DFT results

| compound | symmetry | case | observed | method | remark | result |
|---|---|---|---|---|---|---|
| ordered Si0.5Sn0.5 | #225 | - | - | GFN1-xTB (tight binding) | - | relative energy vs. the P3m1 polymorph -175.8 meV atom⁻¹ |
| Nb2Pt2Se5Te3 | P3m1 | - | - | rVV10 | - | cell volume per atom 24.7 Å3/atom |
| Ca2MgPt4Ge3 | #115 | -3% biaxial strain in the (110) plane | - | DFT (PBEsol) | - | DOS near E_F (about ±0.2 eV) 0.456 states/eV per atom; mean in-plane stress σ_∥ (positive = tensile) -1.386 GPa |
| BAl6P2As5 | #44 | +1% biaxial strain in the (001) plane, other dimensions held | - | r2SCAN meta-GGA | - | average nearest-neighbor distance ⟨d_NN⟩ 2.383 Å; minimum distance from Al to its nearest neighbors 2.381 Å; longest Al bond length in the first coordination shell 2.448 Å |
| SiH2Br2 | #15 | at 2 GPa | - | r2SCAN+D3(BJ) | doubtful | direction-averaged hole mass m_h (harmonic mean) 1.758 m₀ |
| Nb8Au | I4/mmm | +1% biaxial strain in the (001) plane | - | HSE12s | - | DOS near E_F (about ±0.2 eV) 0.753 states/eV per atom; strain-induced change in total energy 2.900 meV atom⁻¹; mean in-plane stress σ_∥ (positive = tensile) 2.543 GPa |
| TlPbGeO3F | #187 | - | - | TASK | - | calculated electronic band gap 3.94 eV |
| TaNi7 | #225 | +3% uniaxial strain along [110] | - | DFT (PBEsol) | - | DOS near E_F (about ±0.2 eV) 1.271 states/eV per atom; DOS spin polarization near E_F -24.16 %; largest atomic spin magnetic moment 0.326 Bohr magnetons; strain-induced change in total energy 6.971 meV atom⁻¹; longitudinal stress in uniaxial tension (+) or compression (−) 6.368 GPa |
| In2S | #194 | - | - | r2SCAN meta-GGA | - | cell volume per atom 25.9 Å3/atom |
| Cs2InBr5 | #123 | - | - | DFT (PBEsol) | - | electron effective mass m* 0.47 m₀ |
| ordered Ta0.5Nb0.5AsP | #6 | - | - | DFT (PBEsol) | - | polycrystalline shear modulus in the Voigt-Reuss-Hill approximation 108.5 GPa; Young's modulus (Voigt–Reuss–Hill average) 264.3 GPa; Poisson's ratio from the Hill-averaged bulk and shear moduli 0.217; aggregate compressional wave velocity V_P 6.097 km/s; polycrystalline transverse sound velocity 3.664 km/s; Debye temperature from elastic wave velocities 472.7 K |
| C22H18O2 | #2 | at 1 GPa | - | HSE06+D3(BJ) | doubtful: the cell isn't fully relaxed | calculated minimum direct energy gap 3.176 eV; direction-averaged hole mass m_h (harmonic mean) 3.458 m₀ |
| Hf4MgN2S | #187 | - | - | LAK | - | DOS near E_F (about ±0.2 eV) 0.355 states/eV per atom |
| Mg5ZnSe3Te3 | P3m1 | +0.75% biaxial strain in the (11-20) plane | - | TPSSh | - | calculated minimum direct energy gap 2.418 eV |
| RbSmO2 | #166 | -1.5% uniaxial strain along [0001] | unstrained RbSmO2 (R-3m): volume 18.23 Å³/atom (diffraction) | MACE-MPA-0 (machine-learned potential) | - | cell volume per atom 18.5 Å3/atom |
| BaZnCdGa2 | #44 | - | - | r2SCAN meta-GGA | - | Debye temperature from elastic wave velocities 251.5 K |
| V5Mo4 | P-3m1 | - | - | DFT (PBEsol) | - | cell volume per atom 13.9 Å3/atom |
| BaPbCoGe2 | #107 | on the lattice of BaPbRhGe2 | - | optB88-vdW | - | calculated electronic band gap 0.00 eV |
| ZrMnGe | #139 | +2.25% uniaxial strain along [001] | - | BEEF-vdW | - | calculated electronic band gap 0.00 eV |
| TiRuNi3Ga3 | #38 | - | - | OFR2 | - | calculated electronic band gap 0.00 eV |
| C6H8N10O10 | #2 | +0.8% biaxial strain in the (010) plane | - | HSE06+D3 | - | longest H bond length in the first coordination shell 1.028 Å; strain component in the direction normal to (010) -0.515 % |
| Fe4Co3Ni | #139 | on the lattice of Fe4Ir3Ni | - | SOGGA11 | - | DOS near E_F (about ±0.2 eV) 1.275 states/eV per atom; DOS spin polarization near E_F -62.48 %; largest atomic spin magnetic moment 2.598 Bohr magnetons |
| tetragonal SrZrO3 | #140 | at 6 GPa | SrZrO3 (Pnma) at ambient pressure: volume 13.79 Å³/atom (diffraction) | HSE06 hybrid DFT | - | cell volume per atom 13.4 Å3/atom |
| ordered CdGeSb1.5P0.5 | #5 | - | - | r2SCAN meta-GGA | - | cell volume per atom 29.0 Å3/atom |
| ordered Cs2SrCl2I0.5Br1.5 | #38 | - | - | MGGAC | - | median of the energy distribution of optical transitions 10.88 eV |
| Hf3TaNi4 | #123 | - | - | TM | - | DOS near E_F (about ±0.2 eV) 0.997 states/eV per atom |
| Cu2CoAl4 | #123 | - | - | DFT (PBEsol) | - | elastic stiffness coefficient c33 205.9 GPa; elastic stiffness coefficient c44 89.95 GPa; Poisson's ratio from the Hill-averaged bulk and shear moduli 0.276; aggregate compressional wave velocity V_P 6.591 km/s; polycrystalline transverse sound velocity 3.664 km/s; Debye temperature from elastic wave velocities 509.8 K |
| CaNb2S6 | #12 | - | - | r2SCAN meta-GGA | - | direction-averaged hole mass m_h (harmonic mean) 0.751 m₀; polycrystalline shear modulus in the Voigt-Reuss-Hill approximation 20.18 GPa; Young's modulus (Voigt–Reuss–Hill average) 52.90 GPa; Poisson's ratio from the Hill-averaged bulk and shear moduli 0.311; aggregate compressional wave velocity V_P 4.832 km/s |
| Al2TiN3 | Cmmm | on the lattice of Sc2TiN3 | - | r2SCAN+SOC | - | DOS near E_F (about ±0.4 eV) 0.259 states/eV per atom |
| Mg2Fe10As3P | C2 | - | - | MACE-MPA-0 (machine-learned potential) | doubtful: it relaxed to a cell whose proportions differ from the given one's by over 8%; without LO-TO splitting | ω_max(Γ) 290 1/cm |
| Ga3Al5N7P | P3m1 | +0.75% shear strain between [1-100] and [0001] | - | HSE06 hybrid DFT | - | calculated electronic band gap 0.00 eV |
| AgCu8 | #162 | - | - | r2SCAN meta-GGA | - | cell volume per atom 12.2 Å3/atom |